crystal	symmetry	case	functional	remark	result	measured
rhombohedral calcium tin oxide (CaSnO3)	R-3, No. 148	copper replacing calcium, 1 of 8 replaced	PBEsol	-	total spin moment ms of the cell 1 μB; largest atomic spin magnetic moment 0.574 μB	-
orthorhombic RuHfSi(100) surface	Pnma, No. 62	6.4 Å thick film	HSE06	-	work function Φ 4.7 eV	-
rhombohedral LaCsSTe(11-20) surface	R3m, No. 160	11.2 Å thick film	HSE06	-	calculated direct gap Eg,dir 2.380 eV	-
PdPtCo2Ge2	P4mm	Al substituting for Ge (next to 4 Co, 1 Pd and 4 Pt), 1 in 8	r²SCAN	-	a 3.606 angstrom; cell length c 6.294 angstrom; doped-site bond distance d_avg, averaged over the 9 nearest neighbours 2.497 angstrom; relative variation of the volume per atom 0.218 %	-
monoclinic PtCoSe4	C2/m, No. 12	-	r2SCAN+rVV10	-	volume 19 Å^3/atom	-
hexagonal V4GeSiN2(11-20) surface	P-6m2, No. 187	7.3 Å thick film	r²SCAN	-	surface formation energy 2.0 J/m2	-
hexagonal Al2AuAgO4	P-6m2, No. 187	-	PBEsol	-	elastic constant C13 89.81 GPa; elastic constant C33 502.9 GPa; elastic constant C44 26.35 GPa; isotropic Poisson ratio (VRH) 0.331	-
orthorhombic ZnTiZr4(010) surface	Cmmm, No. 65	12.9 Å thick film	PBEsol	-	DOS near EF (about ±0.2 eV) 1.562 states/eV per atom	-
SiBiTe3	P-31m	sheet, 1 layer	HSE06+D3	-	cleavage energy Ecl 0.2 J/m2	-
M-type yttrium tantalate	-	-	MACE-MPA-0+D3(BJ) (machine-learned potential)	-	Hill-averaged shear modulus GH 73.30 GPa; E_Hill 190.5 GPa; isotropic Poisson ratio (VRH) 0.299; longitudinal sound speed in the polycrystalline material 5.864 km/s; vt (polycrystal) 3.139 km/s; θD from elastic constants 450.7 K	YTaO4 (P2/c): Young's modulus 182 GPa (film, nanoindentation)
trigonal Mo2Ti2S7Te	P3m1, No. 156	neutral tellurium antisite on the sulfur site (site 6 of 7), 36 atoms per supercell	r2SCAN+D3(BJ)	doubtful	total spin moment ms of the cell 2.476 μB	-
NiYMg2	-	(001) film, thickness ≈ 12 Å, indices referred to the ordered cell, Cd substituted for the outermost Mg	r²SCAN	-	work function Φ 3.8 eV	-
LiLuTe2	P-3m1	(11-20) surface, 8.4 Å film	PBEsol	-	calculated direct gap Eg,dir 1.659 eV	-
trigonal Al5Cu	P-3m1, No. 164	germanium replacing aluminum (site 3 of 3), 1 of 20 replaced	PBEsol	-	DOS near EF (about ±0.4 eV) 0.390 states/eV per atom	-
B2 CoTi	Pm-3m, No. 221	palladium replacing titanium, 1 of 16 replaced	MACE-MPA-0 (machine-learned potential)	-	substitutional energy -0.3 eV	-
monoclinic FeCuI4	C2, No. 5	-	HSE12	-	calculated widest gap in the density of states around EF 2.182 eV; calculated electronic gap between occupied and empty levels 2.182 eV; largest atomic spin magnetic moment 3.889 μB	-
monoclinic Ga6P5Sb(010) surface	Cm, No. 8	5.9 Å thick film	HISS	-	calculated direct gap Eg,dir 0.625 eV	-
tetragonal NbTi2CN2	I4mm, No. 107	-	r²SCAN	-	a 3.057 angstrom; cell length c 13.04 angstrom	-
triclinic Bi2AuF12	P-1, No. 2	sheet, 1 layer thick	rVV10	-	cleavage energy Ecl 0.4 J/m2	-
Al6Ta	-	(101) film, around 8 Å thick, {771} surface in the parent cubic setting, substitutional Cu on the outermost Al sites	HSE06	-	DOS near EF (about ±0.2 eV) 0.427 states/eV per atom	-
Mg4Rh7As6	Im-3m	Mn substituting for Mg, 1 in 8	r²SCAN	-	a 8.079 angstrom; doped-site bond distance d_avg, averaged over the 12 nearest neighbours 2.867 angstrom; relative variation of the volume per atom -0.193 %	-
D03 GaFe3	-	nickel replacing iron (next to 8 Fe), 1 of 24 replaced	r2SCAN+rVV10	-	DOS near EF (about ±0.4 eV) 0.789 states/eV per atom; spin polarization ratio near the Fermi energy -57.42 %; total spin moment ms of the cell 58.77 μB; largest atomic spin magnetic moment 2.713 μB	-
tetragonal Mo8V	I4/mmm, No. 139	-	HSE06	-	DOS near EF (about ±0.4 eV) 0.453 states/eV per atom	-
Sc4Pt2PdCu	R-3m	neutral Cu-on-Pd antisite, 32-atom cell	r²SCAN	-	DOS near EF (about ±0.4 eV) 0.600 states/eV per atom	-